DFT results

r²SCAN run on TiNb5NiPt (Pmm2), +0.75% biaxial strain in the (100) plane finished: volume = 16.7 Å³/atom
r²SCAN+rVV10 run on titanium zirconium vanadium telluride TiZrVTe6 (Cm, no. 8), -0.8% biaxial strain in the (001) plane finished: volume = 27.8 Å³/atom
GGA-PBEsol run on nickel zinc silicide Ni9ZnSi2 (P4/mmm, no. 123) finished: volume = 10.5 Å³/atom
HSE06 run on Mg3Cd2HgTe6 (Cm), -3% uniaxial strain along [100] finished: volume = 34.2 Å³/atom
LDA run on V-Ni compound VNi (Pm-3m, no. 221) (remark: doubtful) finished: volume = 11.5 Å³/atom
r²SCAN run on titanium niobium carbide TiNb4C4 (I4/m, no. 87), +1% uniaxial strain along [110] finished: volume = 12.3 Å³/atom
PET-OMAD-S (machine-learned potential) run on AlGa6N2As5 (Cm, no. 8), -2.4% uniaxial strain along [010] finished: volume = 18.6 Å³/atom
PET-OMat-S+D3(BJ) (machine-learned potential) run on InTlPt4Hf4Sb2 (I-4, no. 82) finished: volume = 21.1 Å³/atom
PET-MAD-S 1.6 (machine-learned potential) run on hafnium tantalum carbide HfTa2C (Cmmm, no. 65), +1% uniaxial strain along [100] finished: volume = 16.1 Å³/atom
GGA-PBEsol run on potassium sodium bromide K3Na2Br5 (I4/mmm, no. 139) finished: volume = 31.9 Å³/atom
r²SCAN+D3(BJ) run on CCl3F3Si (C2/m, no. 12), at 6 GPa finished: volume = 15.9 Å³/atom [lab value: CCl3F3Si (C2/m) at ambient pressure: volume = 21.24 Å³/atom (diffraction)]
LDA run on V-Al compound V3Al (Pm-3n, no. 223) finished: volume = 13.1 Å³/atom
HSE06 run on barium nickel oxide BaNiO2 (Cmcm, no. 63), +0.8% biaxial strain in the (100) plane finished: volume = 15.9 Å³/atom [lab value: unstrained BaNiO2 (Cmcm): volume = 15.66 Å³/atom (diffraction)]
GGA-PBEsol run on potassium barium lead telluride K2BaPb2Te4 (C2/m, no. 12) finished: volume = 38.2 Å³/atom
r²SCAN run on Tl5Br4I (C2/m, no. 12), +3% biaxial strain in the (001) plane finished: volume = 39.2 Å³/atom
MACE-MPA-0 (machine-learned potential) run on hcp Sn (P63/mmc) finished: volume = 27.5 Å³/atom [lab value: Sn (I41/amd): volume = 27.06 Å³/atom (298 K, diffraction)]
GGA-PBEsol run on Ti3C2Si (P63/mmc, no. 194), +3% biaxial strain in the (10-10) plane finished: volume = 12.3 Å³/atom [lab value: unstrained Ti3C2Si (P63/mmc): volume = 11.89 Å³/atom (diffraction)]
GGA-PBEsol run on barium strontium copper phosphide BaSrCuP2 (Cmc21, no. 36) finished: volume = 26.0 Å³/atom
r²SCAN run on gold vanadium sulfide AuVS2 (R-3m, no. 166), at 15 GPa finished: volume = 15.1 Å³/atom [lab value: AuVS2 (P63/mmc) at ambient pressure: volume = 16.49 Å³/atom (diffraction)]
r²SCAN run on silver tin antimonide AgSn2Sb (R-3m, no. 166), -0.5% biaxial strain in the (0001) plane finished: volume = 26.2 Å³/atom
r²SCAN run on Ti-W-Al compound TiWAl6 (C2/m, no. 12) finished: volume = 15.1 Å³/atom
r²SCAN run on Fe2YLaCSi2 (Cm, no. 8) finished: volume = 16.5 Å³/atom
r²SCAN run on Ti-Cu compound TiCu5 (F-43m, no. 216) finished: volume = 12.5 Å³/atom
GGA-PBEsol run on LaBaS2F (P4/nmm, no. 129) finished: volume = 25.3 Å³/atom
r²SCAN run on AlTi4GeC2 (P-6m2, no. 187) finished: volume = 13.6 Å³/atom
r²SCAN+D3(BJ) run on Sn2NbS2Se4 (P3m1, no. 156), -2.4% biaxial strain in the (0001) plane finished: volume = 23.0 Å³/atom
r²SCAN+D3(BJ) run on C12H18Cd2Cl4N6Se2 (P-1, no. 2) finished: volume = 12.2 Å³/atom
vdW-DF-C09 run on cubic PbCsCl3 (Pm-3m, no. 221), +0.5% biaxial strain in the (001) plane finished: volume = 35.7 Å³/atom [lab value: unstrained PbCsCl3 (Pm-3m): volume = 35.22 Å³/atom (diffraction)]
HSE06 run on Hf-Zr-Ru-Sn compound Hf2Zr4RuSn2 (Amm2, no. 38) finished: volume = 21.5 Å³/atom
r²SCANh run on magnesium copper hafnium telluride MgCu2HfTe4 (I-42m, no. 121) finished: volume = 29.8 Å³/atom
GGA-PBEsol run on manganese chromium aluminum sulfide Mn2Cr3AlS8 (R-3m, no. 166) finished: volume = 17.4 Å³/atom
PET-OMat-S (machine-learned potential) run on Ta-Pb compound Ta8Pb (I4/mmm, no. 139) finished: volume = 19.0 Å³/atom